Simulation summary

r2SCAN+rVV10 gives TlTmTe2 (P63/mmc) a volume of 33 Å³/atom.
PBE predicts that LaCoGe (I41md) has a volume of 21 Å³/atom. As measured, LaCoGe (P4/nmm) has a volume of 20.60 Å³/atom (diffraction).
rev-vdW-DF2 predicts that HPO2F2 (Cmc21) has a volume of 18 Å³/atom.
r2SCAN gives CdMn4Fe3O12 (Im-3) a volume of 10 Å³/atom.